Simulation summary

At the HSE level, the neutral silicon self-interstitial (Siᵢ) in Ge₅Si (No. 10) (72-atom host supercell) shows a computed widest gap near the Fermi level of 0.693 eV.
At the r²SCAN level, a lanthanum-for-yttrium substitution (La_{Y}) in Y₆MoO₁₂ (No. 148) (16.7% La doping) shows a computed widest gap near the Fermi level of 2.583 eV and a computed gap between filled and empty levels of 2.583 eV.
At the HSE level, a neutral vacant gallium site (Va_{Ga}) (site 1 of 3) in Ga₃Al₃P₅Sb (No. 156) (36-atom host supercell) (remark: doubtful: the run may have ended in a false, metastable or unconverged electronic or spin state) shows a computed widest gap near the Fermi level of 0.746 eV.
Experiment gives GaSe (P63mc) a band gap of 2.3 eV (film, 3 layers, 77 K, scanning tunnelling spectroscopy). At the HSE06+D3(BJ) level, δ-GaSe shows a computed widest gap near the Fermi level of 1.878 eV and a computed gap between filled and empty levels of 1.878 eV.
At the r²SCAN level, a phosphorus-for-oxygen substitution (P_{O}) (site 2 of 4) in carlfriesite (CaTe₃O₈) (on 1 of 16 sublattice sites) shows a computed widest gap near the Fermi level of 0.841 eV and a computed gap between filled and empty levels of 0.841 eV.
At the HSE level, In substituting for Ge in SnGeSi6 (Pmm2) (1 in 4) shows a computed widest gap near the Fermi level of 0.340 eV and a computed gap between filled and empty levels of 0.000 eV.
At the WC level, Mg₃S₂Se (No. 9) shows a computed widest gap near the Fermi level of 3.012 eV and a computed gap between filled and empty levels of 3.012 eV.
At the HSE level, a neutral vacant lithium site (Va_{Li}) (site 1 of 3) in Li₃LaAt₆ (No. 5) (30-atom host supercell) shows a computed widest gap near the Fermi level of 3.582 eV and a computed gap between filled and empty levels of 0.000 eV.
According to HSE, neutral antisite gold on the antimony sublattice (Au_{Sb}) in Cs₄Au₂AsSb (No. 38) (32-atom host supercell) has a computed widest gap near the Fermi level of 0.910 eV and a computed gap between filled and empty levels of 0.910 eV.
According to HSE, ordered PbS₀.₇₅Te₀.₂₅ (No. 65) has a computed widest gap near the Fermi level of 0.625 eV and a computed gap between filled and empty levels of 0.625 eV.
At the PBEsol0 level, a neutral vacant sulfur site (Va_{S}) in CdHg₂S₂Se (No. 5) (24-atom host supercell) shows a computed widest gap near the Fermi level of 2.408 eV and a computed gap between filled and empty levels of 2.408 eV.
Experimentally, undoped BiB2O4F (P32) has a band gap of 4.43 eV (powder, 295 K, UV-Vis diffuse reflectance). According to PBE0, a germanium-for-boron substitution (Ge_{B}) (next to 1 F and 3 O) in BiB₂O₄F (No. 145) (on 1 of 6 sublattice sites) (remark: doubtful: the cell isn't fully relaxed) has a computed widest gap near the Fermi level of 2.213 eV, a computed gap between filled and empty levels of 2.213 eV, a net spin moment of the cell of 1 μB and a largest spin moment on one atom of 0.148 μB.
Experiment gives undoped LaNbO4 (monoclinic fergusonite, C2/c) a band gap of 4.35 eV (powder, UV-vis diffuse reflectance). At the HSE level, a zinc-for-niobium substitution (Zn_{Nb}) in fergusonite LaNbO₄ (No. 15) (on 1 of 4 sublattice sites) shows a computed widest gap near the Fermi level of 2.633 eV, a computed gap between filled and empty levels of 0.612 eV, a net spin moment of the cell of 3 μB and a largest spin moment on one atom of 0.889 μB.
At the HSE level, AgNCO (No. 148) shows a computed widest gap near the Fermi level of 4.231 eV and a computed gap between filled and empty levels of 4.231 eV.
Experiment gives undoped CuGaO2 (R-3m) a band gap of 2.55 eV (powder, optical absorption). At the HSE level, a chromium-for-copper substitution (Cr_{Cu}) in delafossite CuGaO₂ (No. 166) (14.3% Cr doping) shows a computed widest gap near the Fermi level of 1.062 eV, a computed gap between filled and empty levels of 1.062 eV, a net spin moment of the cell of 5 μB and a largest spin moment on one atom of 4.019 μB.
As measured, SrS (Fm-3m) has a band gap of 4.3 eV (face-centred cubic). According to RS-DDH, rock-salt SrS has a computed widest gap near the Fermi level of 4.035 eV and a computed gap between filled and empty levels of 4.035 eV.